Within DFT-PBE, the (001) surface of GeTe (Pnma) (4.3 Å film) is found to have an ionisation energy of 4.58 eV.
the Al6As5P (10-10) surface (P31m, trigonal) (slab thickness = 6.0 Å) was studied in WC, where its ionisation energy equals 5.42 eV.
Within DFT-PBEsol, the (001) surface of ramsdellite MnO2 (Pnma) (9.3 Å film) (remark: not the ground state) is found to have an ionisation energy of 6.43 eV.
The (010) surface of TaNbO5 (Cm) (3.9 Å film) was studied in DFT-PBE, where its ionisation energy equals 6.74 eV.
Within LAK, the β-mercury sulfide (110) surface (F-43m, cubic) (slab thickness = 4.2 Å) is found to have an ionisation energy of 5.80 eV. When HgS (phase not stated) is measured, the ionisation energy is 5.9 eV (photoelectric threshold).
Within PBEsol+D3, the ordered Ga0.8Al0.2Sb (11-20) surface (R3m, rhombohedral) (slab thickness = 4.4 Å) is found to have an ionisation energy of 4.82 eV.
Within MS2, the rock-salt tin monoselenide (001) surface (slab thickness = 8.9 Å) is found to have an ionisation energy of 4.06 eV. Experiment gives SnSe (orthorhombic (GeS-type, Pnma)) an ionisation energy of 4.92 eV ((100) face, XPS secondary cut-off).
Within DFT-PBEsol, the ordered Sc0.5Al0.5N (110) surface (P4/mmm, tetragonal) (slab thickness = 6.4 Å) is found to have an ionisation energy of 3.64 eV.
Within DFT-PBE, the PVO4 (100) surface (I-4, tetragonal) (slab thickness = 7.9 Å) is found to have an ionisation energy of 6.73 eV.
Within DFT-PBE, the (11-20) surface of CsKPtCl3Br3 (R3m) (7.5 Å film) is found to have an ionisation energy of 6.61 eV.
The (11-20) surface of CdZnO2 (P3m1) (6.8 Å film) was studied in DFT-PBEsol, where its ionisation energy equals 5.88 eV.
the Al4N3F3 (100) surface (C2, monoclinic) (slab thickness = 8.1 Å) was studied in PBE0@PBE, where its ionisation energy equals 6.09 eV.
Within DFT-PBE, the (010) surface of ZrWN2O2 (Pc) (5.1 Å film) is found to have an ionisation energy of 7.24 eV.
Within DFT (LDA), the (001) surface of CuP2 (P21/c) (13.7 Å film) is found to have an ionisation energy of 5.48 eV.
the HfVO4 (010) surface (Pc, monoclinic) (slab thickness = 9.9 Å) was studied in DFT-PBE, where its ionisation energy equals 4.69 eV.
Within PBE+D3(BJ), a nanosheet of MoSSe (C2/m, monoclinic) (2 monolayers) is found to have an ionisation energy of 5.20 eV.
Within revPBE+D3(BJ), the hexagonal rubidium antimonide (0001) surface (P6_3/mmc, hexagonal) (slab thickness = 5.6 Å) is found to have an ionisation energy of 1.93 eV. Experiment gives Rb3Sb (P63/mmc) an ionisation energy of 2.2 eV (film, effective photoemission threshold of photocathode).
the ordered In0.5Al0.5N (11-20) surface (R3m, rhombohedral) (slab thickness = 5.0 Å) was studied in PBEsol+D3, where its ionisation energy equals 4.87 eV.
Within HSEsol, the rock-salt strontium sulfide (001) surface (slab thickness = 14.8 Å) is found to have an ionisation energy of 5.22 eV.
A sheet of InGaS2 (P-3m1) (1 layer) was studied in rev-vdW-DF2 (remark: doubtful), where its ionisation energy equals 6.72 eV.
Within MS2, the In3Al2GaP3As3 (010) surface (Cm, monoclinic) (slab thickness = 12.3 Å) is found to have an ionisation energy of 5.42 eV.
Within PBE+D3(BJ), a sheet of HfSn2S5Se (Cm) (1 layer) (remark: doubtful) is found to have an ionisation energy of 6.33 eV.
Within r2SCAN+D3(BJ), a nanosheet of ordered Sn0.5Ge0.5S2 (I4_1/a, tetragonal) (3 monolayers) is found to have an ionisation energy of 6.10 eV.
Within DFT-PBEsol, the hexagonal cesium magnesium chloride (11-20) surface (slab thickness = 11.2 Å) is found to have an ionisation energy of 6.50 eV.